Computed values

Ba₃O₂ in R3̄m, No. 166 was studied in r²SCAN+rVV10, where its density equals 5.35 g/cm³, its energy above competing phases equals 70 meV/atom, its cohesive energy equals 4.67 eV/atom and its states at Fermi level equals 0.52 per eV per atom.

Within r2SCAN meta-GGA, VW4Ge in I4/mmm is found to have a magnetic moment of 0.00 μB/atom.

Within r2SCAN meta-GGA, Zr₁₀Ta₇C₁₆O₂ in P3̄m1, No. 164 is found to have a density of 9.37 g/cm³, an energy above competing phases of 35 meV/atom, a cohesive energy of 7.98 eV/atom and a states at Fermi level of 0.24 per eV per atom.

Within r²SCAN+rVV10, with faces that a learned potential relaxed and DFT didn't, InV₂Cl₆ in P2/m, No. 10 (face: (0 0 1)) is found to have a formation energy of a 5 nm particle, from slabs that a learned potential relaxed and DFT didn't of -1.503 eV per atom.

ordered Hg₀.₇₅Zn₀.₂₅S in Cmcm, No. 63 was studied in r2SCAN meta-GGA, where its density equals 6.50 g/cm³, its energy above competing phases equals 66 meV/atom and its cohesive energy equals 2.19 eV/atom.

Within TASK, Ba3MgO4 in R-3c is found to have a calculated excess of the least direct gap over the band gap in TASK of 0.00 eV.

Within r²SCAN+rVV10, RbHfON in Pbca, No. 61 is found to have a volume of 19.7 Å³/atom.

LT-TiPtGe was studied in r2SCAN meta-GGA, where its density equals 9.97 g/cm³, its energy above competing phases equals -232 meV/atom and its cohesive energy equals 5.72 eV/atom.

Ga₇BN₈ in Cm, No. 8 was studied in r2SCAN meta-GGA, where its formation energy equals -0.61 eV/atom.

The (0001) facet of akimotoite (magnesium metasilicate) in R3̄, No. 148 was studied in r2SCAN meta-GGA, where its ionization potential equals 5.22 eV.

Within RPA, on RPBE's structures, the (001) surface of Pt2Ge in I4/mmm is found to have an adsorption energy of H in the RPA of -0.40 eV, an adsorption energy of CO in the RPA of -0.85 eV and an adsorption energy of H less that of CO in the RPA of 0.45 eV.

BaSiC₃ in R3̄m, No. 166 was studied in r2SCAN meta-GGA, where its bulk modulus equals 105 GPa.

Ru₃GaGe₂ in P3̄m1, No. 164 was studied in r2SCAN meta-GGA, where its formation energy equals -0.29 eV/atom.

Experimentally, NbS3 (P-1) has a band gap of 1.0 eV (photoconduction edge) and a density of 4.143 g/cm³ (distorted ZrSe3 type). Experimentally, NbS3 (type II, P21/m) has a band gap of 0.38 eV (Peierls gap 2Δ of the charge-density-wave state). niobium trisulfide-I in P1̄, No. 2 was studied in HSE06+D3, where its calculated least direct gap equals 1.30 eV, its calculated band gap with spin-orbit coupling equals 0.97 eV, its density equals 4.36 g/cm³ and its energy above competing phases equals -44 meV/atom.

Tl₃ScIn₂Se₆ in C2/m, No. 12 was studied in r²SCAN+rVV10, where its energy above competing phases equals 25 meV/atom.

Hf₂Nb₄Ge₆Sb₅Te in P4/nmm, No. 129 was studied in r2SCAN meta-GGA, where its formation energy equals -0.46 eV/atom.